Simulation summary

When K₂IF (P4/mmm) is calculated with DFT-PBEsol, the θD from elastic constants is 177.0 K.
When Ca₃MgO₄ (Pm3̄m) is calculated with DFT-PBEsol, the θD from elastic constants is 708.1 K.
When B3N2P (I-4m2) is calculated with GFN1-xTB (tight binding), the θD from elastic constants is 1395 K.
We ran DFT-PBEsol on α-GeTe (R3m) and found that its θD from elastic constants is 253.1 K. When it is measured, the Debye temperature is 215.3 K (rhombohedral, ceramic, 300 K, from elastic constants, derived from ultrasonic sound velocities).
When α-Ti (P63/mmc) is calculated with DFT-PBEsol, the θD from elastic constants is 402.2 K. In the lab, it shows a Debye temperature of 420 K (compiled low-temperature limit).
We ran DFT-PBEsol on tetragonal lead titanate and found that its θD from elastic constants is 344.4 K. Experimentally, it has a Debye temperature of 337 K (polycrystal, calorimetric, specific heat).
When marcasite-type osmium diphosphide (Pnnm) is calculated with DFT (LDA), the θD from elastic constants is 564.0 K.
We ran DFT-PBEsol on hexagonal close-packed technetium and found that its θD from elastic constants is 505.1 K. Measurements on it find a Debye temperature of 411 K (A3).
When TiWN (P3m1) is calculated with DFT (r2SCAN), the θD from elastic constants is 509.7 K.
We ran DFT-PBEsol on LuCo₃B₂ (P6/mmm) and found that its θD from elastic constants is 563.2 K. Experimentally, it has a Debye temperature of 476 K (calorimetric, specific heat).
When YGaN2 (P-4m2) is calculated with DFT-PBEsol, the θD from elastic constants is 340.8 K.
We ran DFT-PBEsol on CaScSiH (P6̄m2) and found that its θD from elastic constants is 404.4 K.
We ran PET-OMAD-S (machine-learned potential) on HfCo₂Si₂ (I4/mmm) and found that its θD from elastic constants is 476.9 K.
When Sc2InAlN4 (R3m) is calculated with DFT-PBEsol, the θD from elastic constants is 738.4 K.
We ran DFT-PBEsol on BeHgS₂ (R3m) and found that its θD from elastic constants is 274.3 K.
We ran DFT-PBEsol on tantalum phosphide (TaP) (P6̄m2) and found that its θD from elastic constants is 454.1 K.
We ran DFT-PBEsol on AlPS4 (I-4) and found that its θD from elastic constants is 311.0 K.
When zirconium silicate (ZrSiO₄) (I4₁/amd) is calculated with DFT-PBEsol, the θD from elastic constants is 701.1 K. In the lab, it shows a Debye temperature of 725 K (zircon, from elastic constants set iii).
When thortveitite-type scandium disilicate is calculated with DFT-PBEsol, the θD from elastic constants is 682.5 K.
When InBP₂ (P4̄m2) is calculated with DFT-PBEsol, the θD from elastic constants is 436.7 K.
We ran DFT-PBEsol on MoPt (Pmma) and found that its θD from elastic constants is 419.8 K.
We ran DFT-PBEsol on AuCu I (under 6 GPa pressure) and found that its θD from elastic constants is 233.8 K.
We ran DFT-PBEsol on Cu₃Ni (P6̄m2) and found that its θD from elastic constants is 399.0 K.
When CdZnSe₂ (P4̄m2) (-2% axial strain in the [001] direction) is calculated with DFT-PBEsol, the θD from elastic constants is 218.9 K.
We ran DFT-PBE on IrRhAl₂ (P4/mmm) and found that its θD from elastic constants is 418.3 K and its energy of mixing ΔE_mix (reference states: IrAl and RhAl, both in space group Pm3̄m) is -2.313 meV/atom.
When Ru₃Cu (P6̄m2) is calculated with DFT-PBEsol, the θD from elastic constants is 479.4 K.
When ScIn₂AlN₄ (Cmmm) is calculated with DFT (LDA), the θD from elastic constants is 636.8 K.
We ran DFT-PBEsol on 3R-calcium disilicide and found that its θD from elastic constants is 522.3 K.
We ran DFT-PBEsol on SnGe (Pmma) and found that its θD from elastic constants is 240.9 K.
We ran DFT (LDA) on NbMo2 (I4/mmm) and found that its θD from elastic constants is 433.9 K.
We ran DFT-PBEsol on Ru₃Rh (P6̄m2) and found that its θD from elastic constants is 535.9 K.
We ran DFT (r2SCAN) on Ti₂RuMo (P4/mmm) and found that its θD from elastic constants is 423.8 K.